First-principles data

tantalum tungsten molybdenum nitride TaWMoN3 (R3), +1.5% uniaxial strain along [0001]
functional: vdW-DF2
calculated energy band gap: 0.00 eV

intermetallic V7Ir (I4/mmm)
functional: PBEsol
calculated energy band gap: 0.00 eV

Sn7S6Se (R-3), +2.25% biaxial strain in the (11-20) plane
functional: HSE06
calculated energy band gap: 0.00 eV

intermetallic Pt7Co (Fm-3m), on the lattice of Ru7Co
functional: HSE06
calculated energy band gap: 0.00 eV

intermetallic Mn2AlPt (P4/mmm)
functional: LAK
remark: not the ground state
calculated energy band gap: 0.00 eV

ε-Bi2O3, +2% uniaxial strain along [100]
functional: evGW0@PBEsol
calculated energy band gap: 3.18 eV
observed: unstrained Bi2O3 (α, monoclinic, P21/c): band gap = 2.8 eV

Ag2ZnSiS2Te2 (Fmm2)
functional: PBEsol
calculated energy band gap: 0.00 eV

CaCdOS (P6_3mc), +1.5% uniaxial strain along [0001], other dimensions held
functional: HSE06
calculated energy band gap: 2.74 eV

MgIn4Sb4S (R3m)
functional: r2SCAN
calculated energy band gap: 0.22 eV

AsS2 (P-3m1)
functional: PBEsol
calculated energy band gap: 0.00 eV

titanium niobium vanadium oxide Ti2NbVO8 (P2/m), +1.5% biaxial strain in the (001) plane, other dimensions held
functional: HSE06
calculated energy band gap: 2.02 eV

molybdenum chromium ruthenium nitride Mo2CrRuN4 (P-3m1)
functional: HSE12s
calculated energy band gap: 0.00 eV

C2H2N2O (Pnma), at 3 GPa
functional: HSE06+D3
calculated energy band gap: 5.19 eV

intermetallic VCrIr6 (P4/mmm)
functional: HSE06
calculated energy band gap: 0.00 eV

ordered K3Zn0.5Cd0.5H5 (I-42m), +2% biaxial strain in the (001) plane
functional: HSE06@PBE
calculated energy band gap: 4.68 eV

intermetallic Hf3FeRh2 (P4/mmm), +2.4% biaxial strain in the (001) plane
functional: AM05
calculated energy band gap: 0.00 eV

ordered Ga0.625Al0.375Te0.125Se0.875 (P3m1)
functional: SCAN
calculated energy band gap: 0.80 eV

N (R-3c), +2.4% shear strain between [1-100] and [11-20]
functional: evGW0@r²SCAN
calculated energy band gap: 14.18 eV
observed: N2 (Pa-3): optical gap = 8.5 eV (film, 6 K, VUV absorption)

ZrSn4S7Se3 (P3m1)
functional: r²SCAN0
calculated energy band gap: 2.22 eV

barium manganese sulfide Ba2MnS3 (Pnma), on the lattice of Ba2ZnS3
functional: HISS
calculated energy band gap: 2.62 eV

stannite Cu2ZnGeSe4, -1% biaxial strain in the (100) plane
functional: CAM-B3LYP
calculated energy band gap: 3.40 eV
observed: unstrained Cu2ZnGeSe4 (phase not stated): band gap = 1.63 eV (direct)

ordered Al0.5Ga0.5N (P3m1)
functional: HSE06@PBE
calculated energy band gap: 4.22 eV

yttrium copper oxide YCuO3 (R-3c), +1.6% biaxial strain in the (0001) plane, other dimensions held
functional: PBEsol+DMFT
calculated energy band gap: 0.00 eV

orthorhombic SiS2, +1% uniaxial strain along [001]
functional: HSE06+D3
calculated energy band gap: 4.07 eV

Mg4La4Al3CdIn4 (P-43m)
functional: HSE06
calculated energy band gap: 0.00 eV

Ca2MgAg4Ga3 (P-4m2)
functional: HSE06
calculated energy band gap: 0.00 eV

lithium cobalt tin sulfide Li4CoSn2S7 (C2)
functional: WC
calculated energy band gap: 0.50 eV

InGaN2 (R3m), +3.6% shear strain between [11-20] and [1-100]
functional: r2SCAN
calculated energy band gap: 0.43 eV
observed: In0.5Ga0.5N (alloy, wurtzite, P63mc): band gap = 1.75 eV (film, 295 K, optical absorption)

LiAs3O8 (C2/m), +1.5% biaxial strain in the (001) plane
functional: DD-r²SCANH
calculated energy band gap: 4.14 eV

ordered AgInSe1.25S0.75 (P1), +2% biaxial strain in the (001) plane
functional: r2SCAN
calculated energy band gap: 0.64 eV

nickel antimonide Ni3Sb2 (Ibam), +2% biaxial strain in the (001) plane, other dimensions held
functional: PBEsol
calculated energy band gap: 0.00 eV

gallium sulfide GaS (R-3m), at 2 GPa
functional: r²SCANh
calculated energy band gap: 2.29 eV
observed: GaS (3-layer polytype, R-3m): band gap = 2.55 eV (film, room-temperature photoluminescence)